GaS [R-3m], -2% uniaxial strain along [1-100] by HSE06@PBE -> theoretical E_g^dir 2.426 eV; vs observed: GaS (3-layer polytype, R-3m): band gap = 2.55 eV (film, room-temperature photoluminescence)
Mg2YVO6 [Cc] by PBEsol -> theoretical E_g^dir 2.254 eV
TaSbO5 [I4mm] by HSE06 -> theoretical E_g^dir 3.627 eV
ordered WS1.25Se0.75 [Cm], Cm order with 55% unlike pairs by PBE+D3(BJ) -> theoretical E_g^dir 1.154 eV
Al3InSb4 [P-43m] by HSE06 -> theoretical E_g^dir 1.514 eV
K2Zn3P2Cl2 [Ima2] by PBE0@PBE -> theoretical E_g^dir 3.729 eV
ordered HfS1.75Se0.25 [P3m1] by HSE06@PBE -> theoretical E_g^dir 1.758 eV
Sc3BN4 [Pm] by PBE0 -> theoretical E_g^dir 2.735 eV
HgSe [P3_221] by GW (G0W0 from PBE) -> theoretical E_g^dir 1.901 eV; vs observed: HgSe (F-43m): band gap = 0.0 eV (zero-gap material)
ordered Zr0.5Ti0.5S2 [P4/nbm], started as Pban by PBE0 -> theoretical E_g^dir 1.889 eV, energy relative to the P4/nbm phase 0.000 meV atom⁻¹
GeC [P3m1] by PBEsol -> theoretical E_g^dir 3.110 eV
ZrSiO4 [P-3m1] by r2SCAN+D3(BJ)-ATM+SOC -> theoretical E_g^dir 4.425 eV
Ca2NI [R-3m] by PBEsol+D3(BJ) -> theoretical E_g^dir 2.276 eV
Ba2TiSnO6 [P4mm], on the lattice of Pb2TiSnO6 by HSEsol -> theoretical E_g^dir 3.522 eV
YLu2F9 [P-3m1] by PBEsol (remark: doubtful) -> theoretical E_g^dir 6.896 eV
SnSiO4 [P21], on the lattice of GeSiO4 by revPBE -> theoretical E_g^dir 3.136 eV
ordered Zn0.5Hg0.5S [P-4m2], +0.75% uniaxial strain along [100] by GLLB-SC -> theoretical E_g^dir 1.456 eV
CuSbS2 [Pnma] by PBE+D3(BJ) -> theoretical E_g^dir 0.979 eV; vs observed: smallest direct gap = 1.6 eV (300 K, optical absorption)
SnCl4 [P2/c], +0.8% biaxial strain in the (001) plane by HSE06@PBE -> theoretical E_g^dir 3.766 eV
Sr3Zr2SnO9 [P4/mmm] by HSE06 -> theoretical E_g^dir 4.961 eV
zinc-blende BeS [F-43m] by GW (G0W0 from LDA) -> theoretical E_g^dir 7.192 eV
orthorhombic tridymite (SiO2) [C222_1], +3% biaxial strain in the (100) plane by HSE06@PBE -> theoretical E_g^dir 7.133 eV; vs observed: unstrained SiO2 (P42/mnm): optical gap = 8.75 eV (single crystal, 290 K, optical absorption threshold)
ordered InGa0.5Al0.5S3 [P-6m2], at 1 GPa by HSE06@PBE -> theoretical E_g^dir 1.401 eV
LuInGa2O6 [R3], +0.8% biaxial strain in the (0001) plane by revPBE+D3(BJ) -> theoretical E_g^dir 2.556 eV